First-principles data

InAl$_{3}$YN$_{5}$ (space group Imm2) by DFT (r2SCAN) -> density ρ 5.626 g/cc, ⟨d$_{NN}$⟩ 2.082 Å, unit-cell edge length a 3.016 Å, lattice constant b 4.489 Å, unit-cell edge length c 15.47 Å, mean Al-site bond distance (CN = 6) 2.112 Å
Al$_{2}$Ni (space group C2/m), -0.75% (001) biaxial strain by DFT-PBEsol -> longest Ni bond length in the first coordination shell 2.815 Å, lattice strain perpendicular to the (001) planes 0.664 %
ordered W$_{0.5}$Mo$_{0.5}$Co$_{3}$ (space group P4/mmm) by DFT-PBEsol -> electronic density of states near the Fermi level (within about 0.2 eV) 0.830 states/eV per atom, spin polarization near the Fermi level -3.76 %, largest atomic spin magnetic moment 0.216 μ_B
Li4CS6O (space group P31m) by MACE-MPA-0 (machine-learned potential) -> VRH shear modulus G 21.12 GPa, isotropic Young's modulus in the Voigt–Reuss–Hill (VRH) scheme 53.88 GPa, elastic stiffness coefficient c$_{11}$ 82.52 GPa, elastic stiffness coefficient c$_{12}$ 42.52 GPa, elastic stiffness coefficient c$_{13}$ 13.69 GPa, elastic stiffness coefficient c$_{33}$ 65.56 GPa
vacancy-ordered double perovskite SnCs$_{2}$I$_{6}$, -1% (001) biaxial strain by PET-MAD-S 1.6+D3(BJ) (machine-learned potential) -> average volume per atom 42.6 Å^3/atom; vs experiment: unstrained SnCs2I6 (Fm-3m): volume = 43.67 Å³/atom (293 K, diffraction)
wurtzite AlAs (space group P63mc) by DFT (LDA) -> VRH shear modulus G 39.67 GPa, isotropic Young's modulus in the Voigt–Reuss–Hill (VRH) scheme 101.3 GPa, elastic stiffness coefficient c$_{11}$ 134.6 GPa, elastic stiffness coefficient c$_{12}$ 53.20 GPa, elastic stiffness coefficient c$_{13}$ 38.40 GPa; vs experiment: AlAs (F-43m): shear modulus = 44 GPa, Young's modulus = 116 GPa
Os (space group P63/mmc), at 2.5 GPa by DFT-PBEsol -> calculated VBM–CBM gap 0.00 eV; vs experiment: Os (P63/mmc) at ambient pressure: band gap = 0 eV (a metal, no gap)
orthorhombic NiGe, under uniaxial strain of +1.6% in the [100] direction by PW91 -> calculated VBM–CBM gap 0.00 eV
Mn$_{2}$ScInO$_{6}$ (space group P-3m1) by MACE-MPA-0 (machine-learned potential) -> lowest Γ-point phonon frequency excluding acoustic modes (imaginary reported as negative) 91.22 cm⁻¹
MgZn3O4 (space group Cm), +3.6% shear strain between [010] and [100] by rigid-ion Morse (force field) -> strain energy 1.907 meV per atom, shear stress 1.448 GPa
ordered NbS$_{1.5}$Se$_{0.5}$ (space group P-3m1) by PBE+D3(BJ) -> average volume per atom 19.3 Å^3/atom
YSc2AlN4 (space group I-4m2) by PET-OMat-S (machine-learned potential) -> heat of formation -1.54 eV/atom
ordered GaSe$_{0.75}$S$_{0.25}$ (space group Cm) by rev-vdW-DF2 -> m$_{e}$* 0.12 m₀
LiZrPt2 (space group Fm-3m), at 4 GPa by PET-OMAD-S (machine-learned potential) -> lowest Γ-point phonon frequency excluding acoustic modes (imaginary reported as negative) 101.1 cm⁻¹
Se (space group P3121), at 4 GPa by DFT-PBE (remark: doubtful: it includes the strain energy of another functional's geometry) -> enthalpy difference with respect to the P3221 structure -0.100 meV per atom
Ti$_{3}$Zr$_{2}$Ba$_{2}$O$_{12}$ (space group R-3), under uniaxial strain of +1.5% in the [11-20] direction by DFT-PBEsol (remark: doubtful) -> m$_{e}$* 2.21 m₀
S (space group P3$_{2}$21), -0.75% (0001) biaxial strain by PBEsol+D3 -> m$_{e}$* 0.45 m₀
ordered Hf$_{0.375}$Ti$_{0.625}$Si (space group Pmm2), at 20 GPa by optB88-vdW -> calculated VBM–CBM gap 0.00 eV
NbTaNa$_{2}$N$_{4}$ (space group C2/m) by DFT-PBE (remark: doubtful) -> harmonic mean of the directional hole effective masses 0.339 m₀
Co$_{2}$Sr$_{2}$O$_{5}$ (space group P4/mmm), without spin polarization by DFT-PBEsol -> calculated VBM–CBM gap 0.00 eV
EuB$_{2}$C (space group Pbam) by PBE+U -> average volume per atom 12.1 Å^3/atom
SnSSe, atomically thin sheet, biaxially strained in plane by +4.8% by HSE06@PBE -> calculated lowest direct band-gap energy E$_{dir}$ 2.133 eV
SnTiPTe$_{2}$, atomically thin sheet by DFT-PBE -> work function Φ 4.81 eV
ordered ZrS$_{1.5}$Se$_{0.5}$, atomically thin sheet by DFT-PBEsol -> electron affinity χ 5.76 eV